First-principles data

DFT (PBEsol) gives CsSr₂AsI₂ [#187] an elastic tensor component C13 of 12.48 GPa, an elastic tensor component C33 of 47.89 GPa and an elastic tensor component C44 of 14.53 GPa.
DFT (PBEsol) gives rutile germania ((100) plane strained biaxially by -1%) a cell volume per atom of 9.4 A^3/atom. As measured, unstrained GeO2 (P42/mnm) has a volume of 9.23 Å³/atom (diffraction).
DFT (PBE) gives HfAl [Imma] a density of states N(E) averaged over approximately E_F ± 0.4 eV of 0.493 states/eV per atom.
vdW-DF-C09 gives MnNiP2S6 [C2] (-2.4% biaxial strain in the (001) plane) a calculated band-gap energy of 0.17 eV.
DFT (r2SCAN) predicts that Ge₂Sb₂Se₅ [#8] has a calculated density of 5.419 g/cc, an average nearest-neighbor distance of 2.620 Å, a lattice parameter a of 12.74 Å, a unit cell dimension b of 5.706 Å, a lattice parameter c of 8.975 Å and a conventional unit-cell parameter β of 132.6 °.
DFT (PBEsol) gives Mn₂ZnO₄ [#88] (remark: not the ground state) a net spin moment of 1.14 Bohr magnetons per atom.
GLLB-SC gives rock-salt magnesium selenide [#225] a calculated band-gap energy of 3.94 eV. Experimentally, MgSe (zincblende, F-43m) has a band gap of 4.0 eV.
DFT (r2SCAN) predicts that B2 IrAl [Pm-3m] has a density of states N(E) averaged over approximately E_F ± 0.2 eV of 0.200 states/eV per atom, a polycrystalline shear modulus in the Voigt-Reuss-Hill approximation of 111.4 GPa, a Hill Young's modulus E_H of 291.7 GPa, an elastic tensor component C11 of 356.4 GPa, an elastic tensor component C12 of 202.9 GPa and an elastic tensor component C44 of 143.1 GPa.
PBE+D3(BJ) predicts that Sn₂S₃Se [#26] ([010] axis strained uniaxially by +2%) has a cell volume per atom of 23.7 A^3/atom.
MEAM (force field) predicts that Mn [Im-3m] (at 3 GPa) has a cell volume per atom of 12.2 A^3/atom. When Mn (I-43m) at ambient pressure is measured, the volume is 12.20 Å³/atom (diffraction).
rev-vdW-DF2 predicts that Tl2SnTe3 [C2/m] (-2.4% biaxial strain in the (001) plane) has a cell volume per atom of 34.5 A^3/atom.
PET-OMat-S+D3(BJ) (machine-learned potential) predicts that ScGaN₂ [#160] has a cell volume per atom of 13.0 A^3/atom.
DFT (r2SCAN) predicts that rock-salt scandium mononitride [#225] has a calculated density of 4.270 g/cc, an average nearest-neighbor distance of 2.255 Å, a lattice parameter a of 4.510 Å and an avg. NN distance at the Sc site (6 neighbors) of 2.255 Å. When ScN (Fm-3m) is measured, the density is 4.21 g/cm³ (cubic, theoretical density) and a = 4.502 Å (rocksalt).
DFT (PBEsol) gives LaYAl₂O₆ [#123] a direction-averaged hole mass m_h (harmonic mean) of 0.803 mₑ.
MACE-MPA-0 (machine-learned potential) predicts that InAuPdSn [#156] has a bulk modulus K of 78 GPa.
DFT (PBEsol) predicts that CsLiPb₂Br₆ [#123] has a calculated band-gap energy of 1.50 eV.
DFT (PBEsol) predicts that Mn₆GaSn [#187] ([0001] axis strained uniaxially by -0.8%) has a ⟨ε_⊥⟩ of 0.160 %.
DFT (LDA) predicts that Cs₂Ni₃P₂I₂ [#42] (P = 1 GPa) has a calculated direct band gap of 0.971 eV.
DFT (LDA) predicts that a 2D slab of germanium(IV) fluoride has an ionization potential (IP) of 10.98 eV.
DFT (PBEsol) gives AuBeSb [#186] a density of states N(E) averaged over approximately E_F ± 0.2 eV of 0.133 states/eV per atom, a polycrystalline shear modulus in the Voigt-Reuss-Hill approximation of 24.39 GPa, a Hill Young's modulus E_H of 65.71 GPa, an elastic tensor component C11 of 128.3 GPa, an elastic tensor component C12 of 74.45 GPa and an elastic tensor component C13 of 42.31 GPa.
PBE+D3 predicts that LiCaGaAs₂ [#156] ((0001) plane strained biaxially by -2.4%) (remark: without LO-TO splitting) has a highest optical phonon frequency at Γ of 403 cm⁻¹.
MACE-MPA-0 (machine-learned potential) predicts that Sc₃Ta₃Al₂N₂ [#38] ([100] axis strained uniaxially by +2%) has a cell volume per atom of 16.0 A^3/atom.
r2SCAN+D3(BJ)-ATM gives KLaHf₂O₆ [#123] a calculated direct band gap of 4.197 eV.
AM05 predicts that normal spinel Mg2SnO4 [Fd-3m] has a cell volume per atom of 11.6 A^3/atom.